DFT results

* vacancy-ordered double perovskite Br6PtRb2: PBE atomic volume 35 Å³/atom
* NaLiTaNbO6 [R3]: PBEsol atomic volume 11 Å³/atom
* WS2 [P63/mmc], -1.5% uniaxial strain along [1-100]: PBE+D3(BJ) atomic volume 17 Å³/atom [experiment: unstrained WS2 (P63/mmc): volume 17.68 Å³/atom (diffraction)]
* Hf3Pt4Si [#6]: PET-MAD-S 1.6 (machine-learned potential) atomic volume 18 Å³/atom